Calculated properties

Task: estimate the DFT-LDA result for a sheet of alpha-SnSe (space group Pnma) (1 layer) (remark: doubtful: it includes the strain energy of another functional's geometry).
Answer: formation energy from the elements -0.26 eV/atom

Task: estimate the HSE06@PBE result for the (1 1 0) surface of BC2N (space group #17) (12.8 Å thick layer) (remark: doubtful: the step to a band edge, which was taken from another method's bands, may not hold here).
Answer: EA 4.74 eV

Q: What does HSE give for Ga substituting for W (site 3 of 4) in W4S7Se (space group Pm) (12.5% Ga) (remark: doubtful: the moment doesn't fit the electron count, so bands are partly filled on this k-mesh)?
A: The calculated widest gap in the density of states around E_F is 0.556 eV, the calculated highest occupied to lowest unoccupied eigenvalue gap is 0.000 eV, the net μ_spin per cell is 0.746 μ_B and the largest on-site spin moment is 0.183 μ_B.

Q: What does GGA-PBEsol give for Co4Pt2Ni (space group #12)?
A: The cell volume per atom is 11.9 Å3/atom.

In the lab, CdO (Fm-3m) shows a mean surface energy of 0.5 J/m² (rough surface enthalpy from heat of dissolution of powder, heat of solution calorimetry).
Q: What does r2SCAN+D4 give for the (110) surface of CdO (space group F-43m) (10.9 Å film) (remark: doubtful: it includes the strain energy of another functional's geometry)?
A: The surface energy is 0.99 J/m^2.

Task: estimate the GGA-PBEsol result for a neutral Va_{S} center (next to 6 Pb) in Pb2SnS3 (space group #164) (24 atoms per supercell, pure elements as reference).
Answer: formation energy 2.02 eV

Task: estimate the DFT-LDA result for the (1 0 0) surface of TiIrO4 (space group #65) (9.6 Å thick layer) (remark: doubtful: it includes the strain energy of another functional's geometry).
Answer: surface energy 1.80 J/m^2

Q: What does HSEsol give for a two-dimensional crystal of tungsten(IV) selenide?
A: The EA is 3.36 eV.

Task: estimate the GGA-PBE result for LuTaO4 (space group I41/amd).
Answer: calculated energy gap 4.29 eV

Task: estimate the DFT-LDA result for In2SbP (space group #115).
Answer: cell volume per atom 28.9 Å3/atom

Q: What does PBE+D3(BJ) give for Zn2PBr (space group #160) (remark: without LO-TO splitting)?
A: The highest Γ-point phonon frequency is 353 1/cm.

Q: What does HSE give for a two-dimensional crystal of ZrSnS4 (space group #10) (1-layer)?
A: The EA is 6.08 eV.

Task: estimate the GGA-PBEsol result for the (11-20) surface of dicesium oxide (space group #166) (10.7 Å thick layer) (remark: doubtful: it includes the strain energy of another functional's geometry).
Answer: surface energy 0.18 J/m^2

Q: What does DFT-LDA give for Si2GeN4 (space group #11)?
A: The shortest nearest-neighbor distance is 1.724 Å.

Q: What does GGA-PBE give for the (010) surface of TiNbAl4 (space group Amm2) (5.9 Å film)?
A: The work function φ is 4.22 eV.

Experimentally, CaSe (Fm-3m) has a band gap of 3.85 eV.
Q: What does BLYP give for NaCl-type calcium monoselenide?
A: The calculated energy gap is 2.18 eV.

Task: estimate the r²SCAN result for ScBi2FeO6 (space group #146) (remark: not the ground state).
Answer: elastic tensor component C44 34.32 GPa, largest on-site spin moment 3.869 μ_B, Poisson's ratio (Voigt–Reuss–Hill average) 0.323, polycrystalline longitudinal elastic wave velocity v_l 4.374 km s⁻¹, speed of sound (shear waves, polycrystal) 2.235 km s⁻¹ and elastic-constant Debye temperature T_D 315.7 K

Task: estimate the SevenNet-l3i5 (machine-learned potential) result for the (1 1 0) surface of AlCu (space group #123) (6.0 Å thick layer).
Answer: surface energy 1.22 J/m^2

Task: estimate the GGA-PBEsol result for a Pb_{In} center in InAlAsSb (space group #156) (substitution level 1/9) (remark: doubtful).
Answer: net μ_spin per cell 0.196 μ_B and largest on-site spin moment 0.015 μ_B

Task: estimate the GGA-PBEsol result for the (11-20) surface of Al2PAs (space group R3m) (17.7 Å film).
Answer: surface energy 0.89 J/m^2

Q: What does GGA-PBE give for the (10-10) surface of CaLiAs (space group #189) (6.2 Å thick layer)?
A: The ionisation energy is 3.11 eV.

Task: estimate the GGA-PBEsol result for NaBaPbReO6 (space group #216).
Answer: cell volume per atom 13.8 Å3/atom

Task: estimate the GGA-PBE result for the (1 0 0) surface of CoNiGeSi (space group #4) (13.7 Å thick layer).
Answer: work function φ 4.58 eV

Q: What does DFT-LDA give for the (1 0 0) surface of AgCuNiSn (space group #31) (8.9 Å thick layer)?
A: The density of states within about 0.2 eV of the Fermi energy is 0.498 states/eV per atom.

Task: estimate the DFT-LDA result for Hf2ZrTiO8 (space group P-4m2).
Answer: calculated widest gap in the density of states around E_F 2.158 eV and calculated highest occupied to lowest unoccupied eigenvalue gap 2.158 eV

Task: estimate the rev-vdW-DF2 result for a (100)-oriented film of NbWGe2Si2 (film thickness ~12 Å, plane indexed on the ordered lattice, V replacing the outermost Ge atoms).
Answer: density of states within about 0.2 eV of the Fermi energy 0.657 states/eV per atom

Q: What does GGA-PBEsol give for P substituting for Si (site 2 of 2) in 4H-SiC (space group P63mc) (1 in 16)?
A: The ΔE_sub is 1.87 eV.

Q: What does PET-MAD-S 1.6 (machine-learned potential) give for the (001) surface of ZrGe2 (space group Cmcm) (9.4 Å film)?
A: The surface energy is 1.33 J/m^2.

Q: What does vdW-DF2 give for Ti2CN (space group #166)?
A: The density of states within about 0.4 eV of the Fermi energy is 0.333 states/eV per atom.

Q: What does r²SCAN give for the (1 1 0) surface of TiNbCu2 (space group #99) (6.6 Å thick layer)?
A: The density of states within about 0.2 eV of the Fermi energy is 0.927 states/eV per atom.

Q: What does GGA-PBE give for the (0 0 1) surface of orthorhombic lithium magnesium nitride (10.0 Å thick layer)?
A: The ionisation energy is 2.84 eV.

Task: estimate the PW91 result for PdPtTe2 (space group #160) (remark: doubtful: it includes the strain energy of another functional's geometry).
Answer: formation energy from the elements -0.26 eV/atom